Computed values

Calculations on YScZnAg (F-43m) with PBEsol yield an average volume per atom of 20.7 Å^3/atom.
Calculations on Tl$_2$VF$_6$ (Fm-3m) with MACE-MPA-0 (machine-learned potential) yield an average volume per atom of 19.2 Å^3/atom.
Calculations on BeHgMgTe$_3$ (Imm2) with PBEsol yield an average volume per atom of 29.6 Å^3/atom.
With r²SCAN, we obtain for LiBa$_4$B$_3$N$_6$ (Im-3m) an average volume per atom of 17.3 Å^3/atom.
With r²SCAN, we obtain for Zn2Ge2P3Sb (C2) (-1.2% uniaxial strain along [010]) an average volume per atom of 21.7 Å^3/atom.
With PBEsol, we obtain for VPd$_2$Au (P4/mmm) (-1.5% uniaxial strain along [100]) an average volume per atom of 14.6 Å^3/atom.
In the lab, unstrained HfN (Fm-3m) shows a volume of 11.53 Å³/atom (diffraction). With r²SCAN, we obtain for rock-salt HfN (-0.8% uniaxial strain along [111]) an average volume per atom of 11.6 Å^3/atom.
Calculations on MgSnTe$_2$ (R-3m) (at 2 GPa) with HSE06 yield an average volume per atom of 28.1 Å^3/atom.